Crystal & Space group & Theory & Bulk modulus B [GPa] & observed \\
\hline
rhombohedral IrBa₃O₆ & R3̄c & r²SCAN & 80 & - \\
Zr8O7NS8 & P-4m2 & r²SCAN & 174 & - \\
SrLa6Al2ThN6 & Amm2 & r²SCAN & 78 & - \\
tetragonal LaVO4 & I41/amd & r2SCAN+U & 115 & LaVO4 (I41/amd): bulk modulus 93 GPa (nanostructure, high-pressure XRD) \\
tetragonal Al₂Ru₂YB & P4/mmm & r²SCAN & 155 & - \\
CaAl2S4 & Pnma & r²SCAN & 62 & - \\
rhombohedral Zr₃NaO₂N₂ & R3̄m & r²SCAN & 158 & - \\
tetragonal BeCuO₂ & P4₂/mmc & r2SCAN+U & 194 & - \\
trigonal Fe₂₁Ge₄BAs₃ & P3̄m1 & r²SCAN & 144 & - \\
Cs5Na24 & I-43m & r²SCAN & 5 & - \\
orthorhombic Ta₂HfN₅ & Cmcm & r²SCAN & 226 & - \\
cubic ZnCo₂Hf & Fm3̄m & r²SCAN & 141 & - \\
tetragonal lutetium pyrosilicate & P4₁2₁2 & r²SCAN & 171 & - \\
trigonal Th₃Ga₃CsTe₃ & P3̄1m & r²SCAN & 38 & - \\
ScAl3C3 & P63/mmc & r2SCAN+rVV10 & 179 & - \\
orthorhombic HfScLiRbO₃N & Pmma & r2SCAN+rVV10 & 117 & - \\
Sc2NiGa2 & Amm2 & r²SCAN & 93 & - \\
tetragonal V₂NbTiO₉Cl & P4/n & r2SCAN+U+rVV10 & 44 & - \\
rhombohedral NpAgO₄ & R3̄m & r²SCAN & 111 & - \\
quartz-type aluminum arsenate & - & r²SCAN & 35 & bulk modulus 36 GPa (trigonal) \\
monoclinic cadmium pyrovanadate & C2/m & r²SCAN & 95 & - \\
tetragonal AuRuTa₂ & P4/mmm & r²SCAN & 226 & - \\
hexagonal BeSi₂C₃ & P6₃/mmc & r²SCAN & 228 & - \\
Zr5H6S4 & I4/mmm & r²SCAN & 124 & - \\
orthorhombic IrZr & Pmma & r²SCAN & 195 & - \\
monoclinic Al₂₃GdGe₆O₄₈ & Pm & r²SCAN & 191 & - \\
orthorhombic AlPd₄MgLi₄ & Cmmm & r²SCAN & 45 & - \\
monoclinic K₃CsSi₂As₄ & C2/m & r2SCAN+rVV10 & 23 & - \\
triclinic Co₁₄Mn₄V & P1̄ & r²SCAN & 183 & - \\
monoclinic Ta₄MnAg₅Cs₁₀Te₂₀ & C2/c & r2SCAN+rVV10 & 16 & - \\
CsAg2I3 & P21 & r²SCAN & 14 & - \\
tetragonal Y₄LiSi₃ & I4/mcm & r²SCAN & 71 & - \\